Simulation summary

| crystal | space group | case | functional | remark | result | experiment |
|---|---|---|---|---|---|---|
| BaNa2GeO4 | No. 121 | temperature: 300 | Boltzmann equation in the hybrid HSE06 | - | average κL at 300 K (HSE06, BTE) 2.04 W/(m K); HSE06 Boltzmann-transport lattice thermal conductivity κl along the poorest-conducting direction at 300 K 1.59 W/(m K); ratio of maximum to minimum directional lattice thermal conductivity at 300 K from the Boltzmann transport equation with HSE06 1.43; phonon ⟨Γ/ω⟩ at 300 K (HSE06, BTE) 4.62 %; coherence fraction κC/κL at 300 K (HSE06, BTE) 17.50 % | - |
| GeSi7 | No. 215 | temperature: 300 | Boltzmann equation in the hybrid HSE06 | - | average κL at 300 K (HSE06, BTE) 70.88 W/(m K); HSE06 Boltzmann-transport lattice thermal conductivity κl along the poorest-conducting direction at 300 K 70.88 W/(m K); ratio of maximum to minimum directional lattice thermal conductivity at 300 K from the Boltzmann transport equation with HSE06 1.00; phonon ⟨Γ/ω⟩ at 300 K (HSE06, BTE) 0.30 %; coherence fraction κC/κL at 300 K (HSE06, BTE) 0.00 % | - |
| calcite-type ScBO3 | - | temperature: 300 | Boltzmann equation in the hybrid HSE06 | - | average κL at 300 K (HSE06, BTE) 18.45 W/(m K); HSE06 Boltzmann-transport lattice thermal conductivity κl along the poorest-conducting direction at 300 K 17.74 W/(m K); ratio of maximum to minimum directional lattice thermal conductivity at 300 K from the Boltzmann transport equation with HSE06 1.06; phonon ⟨Γ/ω⟩ at 300 K (HSE06, BTE) 1.07 %; coherence fraction κC/κL at 300 K (HSE06, BTE) 2.16 % | thermal conductivity = 23 W/(m K) (along c, 300 K, absolute steady-state longitudinal heat flow) |
| CuHgMn2O6 | P-1 | temperature: 300, grain: 20 | Boltzmann equation in the hybrid HSE06 | without scattering by spins | average κL at 300 K (HSE06, BTE) 3.40 W/(m K); HSE06 Boltzmann-transport lattice thermal conductivity κl along the poorest-conducting direction at 300 K 2.00 W/(m K); ratio of maximum to minimum directional lattice thermal conductivity at 300 K from the Boltzmann transport equation with HSE06 2.11; orientation-averaged phonon thermal conductivity at 300 K for a crystallite size of 20 nm, calculated with the HSE06 hybrid functional 1.95 W/(m K) | - |
| Rh2TeO6 | Pnnm | temperature: 300 | Boltzmann equation in the hybrid HSE06 | - | average κL at 300 K (HSE06, BTE) 31.89 W/(m K); HSE06 Boltzmann-transport lattice thermal conductivity κl along the poorest-conducting direction at 300 K 25.38 W/(m K); ratio of maximum to minimum directional lattice thermal conductivity at 300 K from the Boltzmann transport equation with HSE06 1.64; phonon ⟨Γ/ω⟩ at 300 K (HSE06, BTE) 0.60 %; coherence fraction κC/κL at 300 K (HSE06, BTE) 2.00 % | - |
| matlockite-type BaIF | - | temperature: 300 | Boltzmann equation in the hybrid HSE06 | - | average κL at 300 K (HSE06, BTE) 1.23 W/(m K); HSE06 Boltzmann-transport lattice thermal conductivity κl along the poorest-conducting direction at 300 K 0.77 W/(m K); ratio of maximum to minimum directional lattice thermal conductivity at 300 K from the Boltzmann transport equation with HSE06 1.90; phonon ⟨Γ/ω⟩ at 300 K (HSE06, BTE) 5.04 %; coherence fraction κC/κL at 300 K (HSE06, BTE) 9.33 % | - |
| tetradymite-type Bi2Te2Se | R-3m | temperature: 300 | Boltzmann equation in the hybrid HSE06+D3 | relaxed again to a c axis 8% shorter than its try's | average κL at 300 K (HSE06, BTE) 2.42 W/(m K); HSE06 Boltzmann-transport lattice thermal conductivity κl along the poorest-conducting direction at 300 K 1.43 W/(m K); ratio of maximum to minimum directional lattice thermal conductivity at 300 K from the Boltzmann transport equation with HSE06 2.04; phonon ⟨Γ/ω⟩ at 300 K (HSE06, BTE) 1.72 %; coherence fraction κC/κL at 300 K (HSE06, BTE) 4.52 % | thermal conductivity = 0.013 W/(cm K), or 1.3 W/(m K) (300 K, lattice part, n-type) |
| calcite-type AlBO3 | - | temperature: 300 | Boltzmann equation in the hybrid HSE06 | - | average κL at 300 K (HSE06, BTE) 42.19 W/(m K); HSE06 Boltzmann-transport lattice thermal conductivity κl along the poorest-conducting direction at 300 K 40.64 W/(m K); ratio of maximum to minimum directional lattice thermal conductivity at 300 K from the Boltzmann transport equation with HSE06 1.06; phonon ⟨Γ/ω⟩ at 300 K (HSE06, BTE) 0.56 %; coherence fraction κC/κL at 300 K (HSE06, BTE) 1.09 % | - |
| B20 RuSi | - | temperature: 300 | Boltzmann equation in the hybrid HSE06 | - | average κL at 300 K (HSE06, BTE) 19.62 W/(m K); HSE06 Boltzmann-transport lattice thermal conductivity κl along the poorest-conducting direction at 300 K 19.62 W/(m K); ratio of maximum to minimum directional lattice thermal conductivity at 300 K from the Boltzmann transport equation with HSE06 1.00; phonon ⟨Γ/ω⟩ at 300 K (HSE06, BTE) 0.54 %; coherence fraction κC/κL at 300 K (HSE06, BTE) 0.49 % | - |
| GaMg2AgS4 | No. 121 | temperature: 300 | Boltzmann equation in the hybrid HSE06 | - | average κL at 300 K (HSE06, BTE) 3.66 W/(m K); HSE06 Boltzmann-transport lattice thermal conductivity κl along the poorest-conducting direction at 300 K 3.39 W/(m K); ratio of maximum to minimum directional lattice thermal conductivity at 300 K from the Boltzmann transport equation with HSE06 1.12; phonon ⟨Γ/ω⟩ at 300 K (HSE06, BTE) 2.00 % | - |
| Cd2CaO3 | No. 63 | temperature: 300 | Boltzmann equation in the hybrid HSE06 | - | average κL at 300 K (HSE06, BTE) 11.34 W/(m K); HSE06 Boltzmann-transport lattice thermal conductivity κl along the poorest-conducting direction at 300 K 8.03 W/(m K); ratio of maximum to minimum directional lattice thermal conductivity at 300 K from the Boltzmann transport equation with HSE06 2.18; phonon ⟨Γ/ω⟩ at 300 K (HSE06, BTE) 3.00 %; coherence fraction κC/κL at 300 K (HSE06, BTE) 2.15 % | - |
| CdAgTlTe3 | No. 8 | temperature: 300 | Boltzmann equation in the hybrid HSE06 | - | average κL at 300 K (HSE06, BTE) 2.06 W/(m K); HSE06 Boltzmann-transport lattice thermal conductivity κl along the poorest-conducting direction at 300 K 1.83 W/(m K); ratio of maximum to minimum directional lattice thermal conductivity at 300 K from the Boltzmann transport equation with HSE06 1.22; phonon ⟨Γ/ω⟩ at 300 K (HSE06, BTE) 4.20 %; coherence fraction κC/κL at 300 K (HSE06, BTE) 4.00 % | - |
| Ti3MnSr4O12 | No. 166 | temperature: 300, grain: 50 | Boltzmann equation in the hybrid HSE06 | without scattering by spins | average κL at 300 K (HSE06, BTE) 5.76 W/(m K); HSE06 Boltzmann-transport lattice thermal conductivity κl along the poorest-conducting direction at 300 K 5.73 W/(m K); ratio of maximum to minimum directional lattice thermal conductivity at 300 K from the Boltzmann transport equation with HSE06 1.02; orientation-averaged phonon thermal conductivity at 300 K for a crystallite size of 50 nm, calculated with the HSE06 hybrid functional 5.2 W/(m K) | - |
| defect chalcopyrite Ga2ZnTe4 | No. 82 | temperature: 300 | Boltzmann equation in the hybrid HSE06 | - | average κL at 300 K (HSE06, BTE) 5.26 W/(m K); HSE06 Boltzmann-transport lattice thermal conductivity κl along the poorest-conducting direction at 300 K 4.89 W/(m K); ratio of maximum to minimum directional lattice thermal conductivity at 300 K from the Boltzmann transport equation with HSE06 1.23; phonon ⟨Γ/ω⟩ at 300 K (HSE06, BTE) 0.83 % | - |
| MoLuO4 | No. 2 | temperature: 300 | Boltzmann equation in the hybrid HSE06 | - | average κL at 300 K (HSE06, BTE) 7.05 W/(m K); κL along the lowest-κL direction (HSE06, 300 K) 5.35 W/(m K); ratio of maximum to minimum directional lattice thermal conductivity at 300 K from the Boltzmann transport equation with HSE06 1.55; phonon ⟨Γ/ω⟩ at 300 K (HSE06, BTE) 1.64 %; coherence fraction κC/κL at 300 K (HSE06, BTE) 3.67 % | - |
| RuAs4 | No. 12 | temperature: 300 | Boltzmann equation in the hybrid HSE06 | - | average κL at 300 K (HSE06, BTE) 32.12 W/(m K); HSE06 Boltzmann-transport lattice thermal conductivity κl along the poorest-conducting direction at 300 K 23.64 W/(m K); ratio of maximum to minimum directional lattice thermal conductivity at 300 K from the Boltzmann transport equation with HSE06 1.70; phonon ⟨Γ/ω⟩ at 300 K (HSE06, BTE) 0.23 %; coherence fraction κC/κL at 300 K (HSE06, BTE) 0.14 % | - |
| corundum-type Ta2Mg4O9 | No. 165 | temperature: 300 | Boltzmann equation in the hybrid HSE06 | - | average κL at 300 K (HSE06, BTE) 7.22 W/(m K); HSE06 Boltzmann-transport lattice thermal conductivity κl along the poorest-conducting direction at 300 K 6.86 W/(m K); ratio of maximum to minimum directional lattice thermal conductivity at 300 K from the Boltzmann transport equation with HSE06 1.16; phonon ⟨Γ/ω⟩ at 300 K (HSE06, BTE) 1.73 %; coherence fraction κC/κL at 300 K (HSE06, BTE) 7.64 % | - |
| ZrOTe | No. 129 | temperature: 300 | Boltzmann equation in the hybrid HSE06+D3 | - | average κL at 300 K (HSE06, BTE) 11.31 W/(m K); HSE06 Boltzmann-transport lattice thermal conductivity κl along the poorest-conducting direction at 300 K 2.81 W/(m K); ratio of maximum to minimum directional lattice thermal conductivity at 300 K from the Boltzmann transport equation with HSE06 5.54; phonon ⟨Γ/ω⟩ at 300 K (HSE06, BTE) 1.30 %; coherence fraction κC/κL at 300 K (HSE06, BTE) 1.00 % | - |
| Sc2SeO6 | No. 19 | temperature: 300 | Boltzmann equation in the hybrid HSE06 | - | average κL at 300 K (HSE06, BTE) 2.87 W/(m K); HSE06 Boltzmann-transport lattice thermal conductivity κl along the poorest-conducting direction at 300 K 2.65 W/(m K); ratio of maximum to minimum directional lattice thermal conductivity at 300 K from the Boltzmann transport equation with HSE06 1.14; phonon ⟨Γ/ω⟩ at 300 K (HSE06, BTE) 2.13 %; coherence fraction κC/κL at 300 K (HSE06, BTE) 19.81 % | - |
| Au2O3 | No. 43 | temperature: 300 | Boltzmann equation in the hybrid HSE06 | - | average κL at 300 K (HSE06, BTE) 44.15 W/(m K); HSE06 Boltzmann-transport lattice thermal conductivity κl along the poorest-conducting direction at 300 K 23.24 W/(m K); ratio of maximum to minimum directional lattice thermal conductivity at 300 K from the Boltzmann transport equation with HSE06 2.65; phonon ⟨Γ/ω⟩ at 300 K (HSE06, BTE) 0.50 %; coherence fraction κC/κL at 300 K (HSE06, BTE) 1.42 % | - |
| Cd4Se3S | No. 160 | temperature: 300 | Boltzmann equation in the hybrid HSE06 | - | average κL at 300 K (HSE06, BTE) 8.18 W/(m K); HSE06 Boltzmann-transport lattice thermal conductivity κl along the poorest-conducting direction at 300 K 8.14 W/(m K); ratio of maximum to minimum directional lattice thermal conductivity at 300 K from the Boltzmann transport equation with HSE06 1.01; phonon ⟨Γ/ω⟩ at 300 K (HSE06, BTE) 2.45 %; coherence fraction κC/κL at 300 K (HSE06, BTE) 1.96 % | - |
| LaAsP4 | No. 11 | temperature: 300 | Boltzmann equation in the hybrid HSE06 | - | average κL at 300 K (HSE06, BTE) 4.88 W/(m K); HSE06 Boltzmann-transport lattice thermal conductivity κl along the poorest-conducting direction at 300 K 2.72 W/(m K); ratio of maximum to minimum directional lattice thermal conductivity at 300 K from the Boltzmann transport equation with HSE06 2.33; phonon ⟨Γ/ω⟩ at 300 K (HSE06, BTE) 1.00 %; coherence fraction κC/κL at 300 K (HSE06, BTE) 1.68 % | - |
| β-NaFeO2-type MgSiN2 | - | temperature: 300, grain: 1000 | Boltzmann equation in the hybrid HSE06 | - | average κL at 300 K (HSE06, BTE) 58.52 W/(m K); HSE06 Boltzmann-transport lattice thermal conductivity κl along the poorest-conducting direction at 300 K 53.63 W/(m K); ratio of maximum to minimum directional lattice thermal conductivity at 300 K from the Boltzmann transport equation with HSE06 1.14; phonon ⟨Γ/ω⟩ at 300 K (HSE06, BTE) 0.42 %; coherence fraction κC/κL at 300 K (HSE06, BTE) 0.54 %; average lattice thermal conductivity at 300 K for a grain size of 1000 nm (BTE, HSE06) 43.89 W/(m K) | thermal conductivity = 23 W/(m K) (ceramic, 300 K) |
| cubic SnBaO3 | - | temperature: 300 | Boltzmann equation in the hybrid HSE06 | - | average κL at 300 K (HSE06, BTE) 7.95 W/(m K); HSE06 Boltzmann-transport lattice thermal conductivity κl along the poorest-conducting direction at 300 K 7.95 W/(m K); ratio of maximum to minimum directional lattice thermal conductivity at 300 K from the Boltzmann transport equation with HSE06 1.00; phonon ⟨Γ/ω⟩ at 300 K (HSE06, BTE) 2.42 %; coherence fraction κC/κL at 300 K (HSE06, BTE) 3.66 % | thermal conductivity = 9.7 W/(m K) (ceramic, 298 K, 95% dense, laser flash) |
| Ga2SiO5 | No. 58 | temperature: 300 | Boltzmann equation in the hybrid HSE06 | - | average κL at 300 K (HSE06, BTE) 3.52 W/(m K); phonon ⟨Γ/ω⟩ at 300 K (HSE06, BTE) 3.52 %; coherence fraction κC/κL at 300 K (HSE06, BTE) 15.65 % | - |
| ScGaB2O6 | No. 148 | temperature: 300 | Boltzmann equation in the hybrid HSE06 | - | average κL at 300 K (HSE06, BTE) 13.78 W/(m K); HSE06 Boltzmann-transport lattice thermal conductivity κl along the poorest-conducting direction at 300 K 12.27 W/(m K); ratio of maximum to minimum directional lattice thermal conductivity at 300 K from the Boltzmann transport equation with HSE06 1.19; phonon ⟨Γ/ω⟩ at 300 K (HSE06, BTE) 1.16 %; coherence fraction κC/κL at 300 K (HSE06, BTE) 2.50 % | - |
| chalcopyrite CuGaTe2 | I-42d | temperature: 300 | Boltzmann equation in the hybrid HSE06 | - | average κL at 300 K (HSE06, BTE) 9.92 W/(m K); HSE06 Boltzmann-transport lattice thermal conductivity κl along the poorest-conducting direction at 300 K 9.73 W/(m K); ratio of maximum to minimum directional lattice thermal conductivity at 300 K from the Boltzmann transport equation with HSE06 1.06; phonon ⟨Γ/ω⟩ at 300 K (HSE06, BTE) 1.08 % | thermal conductivity = 0.064 W/(cm K) (chalcopyrite) |
| ZrHf2N4 | No. 63 | temperature: 300 | Boltzmann equation in the hybrid HSE06 | - | average κL at 300 K (HSE06, BTE) 12.25 W/(m K); HSE06 Boltzmann-transport lattice thermal conductivity κl along the poorest-conducting direction at 300 K 8.09 W/(m K); ratio of maximum to minimum directional lattice thermal conductivity at 300 K from the Boltzmann transport equation with HSE06 2.36; phonon ⟨Γ/ω⟩ at 300 K (HSE06, BTE) 1.71 %; coherence fraction κC/κL at 300 K (HSE06, BTE) 4.00 % | - |
| SnCdF6 | No. 148 | temperature: 300 | Boltzmann equation in the hybrid HSE06 | relaxed again to an a axis 8% longer than its try's | average κL at 300 K (HSE06, BTE) 1.27 W/(m K); κL along the lowest-κL direction (HSE06, 300 K) 1.17 W/(m K); HSE06 anisotropy ratio (max/min) of the lattice thermal conductivity at 300 K 1.25; mean relative phonon linewidth at 300 K (HSE06) 7.4 %; coherence fraction κC/κL at 300 K (HSE06, BTE) 25.92 % | - |
| Pd2La2O7 | No. 227 | temperature: 300 | Boltzmann equation in the hybrid HSE06 | - | average κL at 300 K (HSE06, BTE) 9.12 W/(m K); HSE06 Boltzmann-transport lattice thermal conductivity κl along the poorest-conducting direction at 300 K 9.12 W/(m K); ratio of maximum to minimum directional lattice thermal conductivity at 300 K from the Boltzmann transport equation with HSE06 1.00; phonon ⟨Γ/ω⟩ at 300 K (HSE06, BTE) 1.50 %; coherence fraction κC/κL at 300 K (HSE06, BTE) 6.03 % | - |
| GaCdAgTe3 | No. 8 | temperature: 300 | Boltzmann equation in the hybrid HSE06 | - | average κL at 300 K (HSE06, BTE) 2.29 W/(m K); HSE06 Boltzmann-transport lattice thermal conductivity κl along the poorest-conducting direction at 300 K 2.13 W/(m K); ratio of maximum to minimum directional lattice thermal conductivity at 300 K from the Boltzmann transport equation with HSE06 1.15; phonon ⟨Γ/ω⟩ at 300 K (HSE06, BTE) 2.91 %; coherence fraction κC/κL at 300 K (HSE06, BTE) 2.73 % | - |
| Sc2GeTe4 | R-3m | temperature: 300 | Boltzmann equation in the hybrid HSE06+D3 | relaxed again to a volume 10% smaller than its try's | average κL at 300 K (HSE06, BTE) 3.26 W/(m K); κL along the lowest-κL direction (HSE06, 300 K) 1.69 W/(m K); ratio of maximum to minimum directional lattice thermal conductivity at 300 K from the Boltzmann transport equation with HSE06 2.39; phonon ⟨Γ/ω⟩ at 300 K (HSE06, BTE) 1.64 %; coherence fraction κC/κL at 300 K (HSE06, BTE) 4.37 % | - |